Simulation summary

Crystal & Space group & Case & Functional & Calculated band gap [eV] & lab value \\
\hline
TaNbO$_2$Cl$_4$ & Cm, monoclinic & - & HSE06 hybrid DFT & 1.7 & - \\
KPb$_3$SbTe$_5$ & R3m, rhombohedral & - & HSE06 hybrid DFT & 0.7 & - \\
rhombohedral pyrochlore La$_3$Zn$_2$Sb$_3$O$_{14}$ & - & - & DD-r2SCANH with spin-orbit coupling & 5.1 & - \\
YAlO$_3$ & R$\bar{3}$c, rhombohedral & - & G0W0 with spin-orbit coupling & 7.7 & - \\
BiNbO4 & Pnna & - & HSE06 hybrid DFT & 4.4 & optical gap = 3.08 eV (at an unstated temperature, by diffuse reflectance, on a polycrystal) \\
Hg2Nb2O7 & I41md & - & HSE06 hybrid DFT & 2.1 & Hg2Nb2O7 (Fd-3m): band gap = 1.8 eV (n-type electrode) \\
ThAu2Al2 & I4/mmm & - & DFT (PBEsol) & 0.0 & - \\
Rh$_3$Pb$_3$Sn$_4$ & Im$\bar{3}$m, cubic & - & r2SCAN meta-GGA & 0.0 & - \\
LaOI & P4/nmm, tetragonal & - & HSE06 hybrid DFT & 4.6 & optical gap = 4.82 eV (powder, diffuse reflectance edge) \\
Li$_2$PdSn & F$\bar{4}$3m, cubic & - & r2SCAN meta-GGA & 0.0 & - \\
chalcopyrite ZnGeAs$_2$ & - & - & DD-RSH-CAM with spin-orbit coupling & 1.2 & band gap = 1.15 eV (chalcopyrite, 300 K) \\
Ca$_5$As$_3$H & P6$_3$/mcm, hexagonal & spin-unpolarized & HSE06 hybrid DFT & 1.1 & - \\